Calculated properties

| Formula | Space group | Case | expt. | Functional | Remark | Result |
|---|---|---|---|---|---|---|
| rutile-type ZrO₂ | - | (001)-plane biaxial strain: +2% | unstrained ZrO2 (P21/c): volume 11.88 Å³/atom (diffraction) | rigid-ion Morse (force field) | - | volume 13.1 A^3/atom |
| As8 Ge1 Se8 Sn7 | P2, No. 3 | at p = 2 GPa | - | rVV10 | - | theoretical min. direct gap 0.812 eV |
| Mg2 S1 Te4 Zn3 | R3m, No. 160 | - | - | DFT-PBEsol | - | harmonic average of the effective mass of holes over crystal directions 0.261 mₑ; G_VRH 19.92 GPa; E_Hill 52.45 GPa; elastic stiffness coefficient c11 80.31 GPa; elastic stiffness coefficient c12 34.10 GPa |
| N3 Ti2 Zr1 | I4/mmm, No. 139 | - | - | DFT-r2SCAN | - | bulk modulus K 271 GPa |
| NaLiSn2Br6 | R3 | - | - | DFT-r2SCAN | - | static εr 11.3 |
| Ca2 O4 Sn1 | Pbam, No. 55 | - | band gap 5.05 eV | AM05 | - | theoretical Eg 2.68 eV |
| Al1 Cl6 Lu1 | C2, No. 5 | - | - | HSE06+D3 | - | volume 26.6 A^3/atom |
| CrCoNi2 | P4/mmm | - | - | DFT-r2SCAN | - | mean density of states in a window of roughly ±0.2 eV centred on EF 0.970 states/eV per atom; average Fermi velocity 2.893 10⁵ m/s; near-EF spin polarization 47.97 %; largest on-site spin moment 2.224 μ_B |
| Al1 Ga1 In2 P3 Sb1 | Pm, No. 6 | - | - | PET-OMAD-S (machine-learned potential) | - | G_VRH 30.61 GPa; E_Hill 79.20 GPa; maximum zone-centre vibrational frequency of the computational cell 395.2 cm-1; E_mix (ref. Ga₃AlSbP₃ and In₃AlSbP₃, both Pm) -19.40 meV atom⁻¹; Poisson's ratio (Voigt–Reuss–Hill average) 0.294; estimated Vickers hardness (empirical correlation) 4.622 GPa |
| C3 Nb2 W1 | Cm, No. 8 | - | - | DFT-r2SCAN | - | bulk resistivity at room temperature 57.5 micro-ohm cm |
| RhMn | Pm-3m | - | - | DFT-PBEsol | without LO-TO splitting | highest optical phonon frequency at Γ 232 cm-1 |
| YSc2In2N5 | Cm | +4.5% biaxial strain in the (001) plane | - | MACE-MPA-0 (machine-learned potential) | - | volume 13.5 A^3/atom |
| Ag2 Ru5 | I4/mmm, No. 139 | same cell size and shape as Ag₂Cu₅ | - | DFT-r2SCAN | without LO-TO splitting | highest optical phonon frequency at Γ 305 cm-1 |
| TiCu2Sb | P4/mmm | - | - | DFT-PBEsol | - | volume 15.0 A^3/atom |
| Cr2 In1 | I4/mmm, No. 139 | - | - | DFT-PBEsol | - | mean density of states in a window of roughly ±0.2 eV centred on EF 0.910 states/eV per atom; average Fermi velocity 2.854 10⁵ m/s; G_VRH 88.56 GPa; E_Hill 227.5 GPa; elastic stiffness coefficient c11 312.0 GPa; elastic stiffness coefficient c12 114.0 GPa |
| Be3 Cd2 S3 Se2 | Imm2, No. 44 | - | - | PET-OMAD-S (machine-learned potential) | - | frequency of the lowest Γ-point optical mode (negative values denote imaginary frequencies) 44.05 cm-1 |
| Cd1 Mg1 Se2 | R3m, No. 160 | - | - | DFT-r2SCAN | - | crystallographic density Dx 4.445 g/cc; average nearest-neighbor distance 2.593 Å; lattice constant a 4.273 Å; c-axis length 20.88 Å; shortest Cd–X distance (X any atom) 2.645 Å |
| O6 Pd2 Ti1 | P-31m, No. 162 | - | - | r2SCAN+rVV10 | - | electron effective mass 0.64 mₑ |
| Hf3Fe2Ni | P4/mmm | +3% uniaxial strain along [100] | - | DFT-r2SCAN | - | frequency of the lowest Γ-point optical mode (negative values denote imaginary frequencies) 65.57 cm-1 |
| Rb2KAu3Bi2 | R-3m | - | - | DFT-r2SCAN | - | bulk modulus K 18 GPa |
| C1 Si7 | Pmm2, No. 25 | under uniaxial strain of -0.8% in the [100] direction | - | vdW-DF2 | doubtful: the gap is so narrow that the bands may be crossed or inverted | theoretical min. direct gap 0.100 eV |
| Mg1 P2 | I4₁22, No. 98 | - | - | PET-OMAD-S (machine-learned potential) | - | elastic stiffness coefficient c44 30.62 GPa; Poisson's ratio (Voigt–Reuss–Hill average) 0.303 |
| HfIrCuAl | F-43m | - | - | DFT-HSE06 | - | formation enthalpy -0.75 eV atom⁻¹ |
| Ca2NiPtN | P4/mmm | - | - | mBEEF | - | volume 17.8 A^3/atom |